Calculated properties

## PtAl2 [#123]
SCAN results
remark: doubtful: it includes the strain energy of another functional's geometry
formation energy: -0.84 eV/atom
observed: PtAl2 (Fm-3m): formation enthalpy = -252 kJ/mol (quoted from the de Boer and Pretorius compilations)

## SnIn3Ag3Sb [#25]
PET-OMAD-S (machine-learned potential) results
formation energy: 0.07 eV/atom